DFT results

formula, space group, system, functional, remark, result, lab value
CrB-type CaSi, -, pressurized to 6 GPa, r2SCAN meta-GGA, doubtful, average Fermi velocity 3.578 10⁵ m/s, -
beta-cristobalite SiO2, I-42d, -, GW (G₀W₀@PBE), -, "calculated direct gap Eg,dir 8.930 eV", "SiO2 (P42/mnm): optical gap = 8.75 eV (single crystal, 290 K, optical absorption threshold)"
GaInN2, R-3m, -, PET-MAD-S 1.6 (machine-learned potential), -, elastic tensor component C44 105.7 GPa; Poisson's ratio (Voigt–Reuss–Hill average) 0.282; polycrystalline longitudinal sound velocity 6.666 km/s; polycrystalline shear wave velocity 3.673 km/s; θD from the mean sound velocity 548.1 K, -
trigonal LaAl2Ge2, P-3m1, "+2% uniaxial deformation along [0001], cell otherwise fixed", r2SCAN meta-GGA, -, c-axis resistivity–mean free path product 68.35 10⁻¹⁶ Ω m²; strain energy 3.647 meV/atom; uniaxial stress σ (positive in tension) 2.482 GPa, -
zinc blende ZnO, -, -, DFT (PBE), -, calculated Eg 0.62 eV, band gap = 3.27 eV (zinc blende)
rock salt BaS, Fm-3m, -, r2SCAN meta-GGA, -, electron effective mass m* 0.44 m0, -
Ba2LaTaO6, R-3, -, DFT (PBEsol), -, wavenumber of the lowest-lying optical phonon at the Brillouin zone centre (negative if imaginary) 33.08 1/cm, -
zinc-blende CdS, F-43m, -2.4% biaxial strain in the (001) plane, PET-MAD-S 1.6 (machine-learned potential), -, atomic volume 25.0 Å³/atom, unstrained CdS (F-43m): volume = 24.81 Å³/atom (diffraction)
trigonal Al3N2As, P3m1, -, DFT (PBE), -, atomic volume 13.9 Å³/atom, -
bcc Bi, -, -, DFT (PBEsol), -, electronic DOS in a window of about ±0.4 eV centered on the Fermi energy 0.644 states/eV per atom; energy per atom referenced to the R-3m structure 85.17 meV/atom, -
trigonal Hf2TiCN2, P-3m1, -, RPBE, doubtful: it includes the strain energy of another functional's geometry, formation energy per atom -1.47 eV per atom, -
cubic ScNi, Pm-3m, pressurized to 8 GPa, DFT (PBEsol), -, atomic volume 14.4 Å³/atom, ScNi (Pm-3m) at ambient pressure: volume = 15.94 Å³/atom (diffraction)
rhombohedral NbV2B6, R-3m, -, DFT (PBEsol), -, formation energy per atom -0.76 eV per atom, -
trigonal ScInGaN3, P3m1, -, r2SCAN meta-GGA, -, atomic volume 11.1 Å³/atom, -
HfSiC2, P3m1, -, revPBE, -, atomic volume 13.6 Å³/atom, -
GaAl2BN4, I-42m, -, DFT (PBEsol), -, electron effective mass m* 0.38 m0, -
beta-Sn, I4_1/amd, biaxially strained by +4.5% in the (001) plane, GFN1-xTB (tight binding), -, wavenumber of the lowest-lying optical phonon at the Brillouin zone centre (negative if imaginary) -48.65 1/cm, -
K2PdBr4, P4/mmm, "+3% uniaxial strain along [001], other dimensions held", r2SCAN meta-GGA, -, electron effective mass m* 0.82 m0, -
2H-Si, -, pressurized to 4 GPa, DFT (PBEsol), -, K0 110 GPa, "Si (diamond, Fd-3m) at ambient pressure: bulk modulus = 98 GPa"
cubic LiAl, Fd-3m, in the unit cell of LiZn, r2SCAN meta-GGA, -, electron-phonon mass enhancement parameter λ 0.185; electron mean free path λ (300 K) 18.43 nm, -
trigonal ZrNbSi, P3m1, -, DFT (PBEsol), -, θD from the mean sound velocity 296.1 K, -
ScCuS2, P3m1, -, DFT (PBEsol), -, a-axis length 3.702 angstrom; lattice constant c 5.917 angstrom; ρ_calc 4.081 g/cm³; mean nearest-neighbour distance 2.324 angstrom; shortest S–neighbor distance in the first coordination shell 2.247 angstrom; largest S–ligand distance in the first coordination shell 2.527 angstrom, "a = 3.733, c = 6.098 Å (trigonal, single crystal)"
rhombohedral Ba2N, R-3m, biaxially strained by +2% in the (0001) plane, SevenNet-l3i5 (machine-learned potential), -, strain energy 5.130 meV/atom; mean in-plane stress (negative in compression) 1.095 GPa, -
orthorhombic NiB, Cmcm, biaxially strained by +3% in the (001) plane, rev-vdW-DF2, -, atomic volume 8.3 Å³/atom, unstrained NiB (Cmcm): volume = 8.02 Å³/atom (diffraction)